DFT results

[r2SCAN meta-GGA] Ca2GdO3 (P-3m1), (10-12) surface: surface energy = 0.77 J m-2
[r²SCAN+rVV10] Cd4BeTe5(210) surface (#82): ionization potential (IP) = 5.52 eV
[r²SCAN+rVV10] NaAcS2 (#141): volume = 27.2 Å³/atom
[r2SCAN meta-GGA] Pb8BiIn15O40 (Cm), (010) surface: surface energy = 0.77 J m-2
[r2SCAN meta-GGA] Li3CuAg4 (#139): bulk modulus B = 60 GPa
[r²SCAN+rVV10] Ag2CdSiTe2Se2 (#5): calculated density = 5.73 g/cc, signed distance to the hull of all other phases (positive above) = 60 meV atom⁻¹, E_coh = 3.15 eV per atom
[r2SCAN meta-GGA] FeB-type HfSi (Pnma), (001) surface: E_vac − E_F = 3.74 eV
[r2SCAN meta-GGA] KIO4 (I41/a): volume = 17.2 Å³/atom [measured: volume = 17.49 Å³/atom (diffraction)]
[band alignment (HSE06, as a correction to r²SCAN+rVV10)] KDyTe2(10-14) surface (#166): height of the HSE06 conduction band edge above the water reduction level at pH 7 = 0.99 eV, HSE06 driving force for water oxidation at pH 7 = -0.47 eV, lower of the HER and OER driving forces at pH 7 for the most stable facet (HSE06) = -0.47 eV
[r2SCAN meta-GGA] Li2AgSn (#216): volume = 17.5 Å³/atom [measured: volume = 17.58 Å³/atom (diffraction)]
[B3LYP] ScIn7Ga24O48 (#8): calculated E_gap = 3.62 eV
[r2SCAN meta-GGA] YMnIr (#1): volume = 18.1 Å³/atom
[HSE06 with spin-orbit coupling] Ruddlesden–Popper Ba3Sn2O7: calculated E_gap = 3.54 eV
[r2SCAN meta-GGA] Fe12Rh (#148): calculated density = 8.20 g/cc, signed distance to the hull of all other phases (positive above) = 22 meV atom⁻¹, E_coh = 4.75 eV per atom, DOS(E_F) = 0.65 per eV per atom
[r2SCAN meta-GGA] Sc2RhIn(100) surface (#225): surface energy = 0.97 J m-2
[r2SCAN meta-GGA] Sn5Se7 (#11): high-frequency dielectric constant ε_∞ (r2SCAN) = 7.82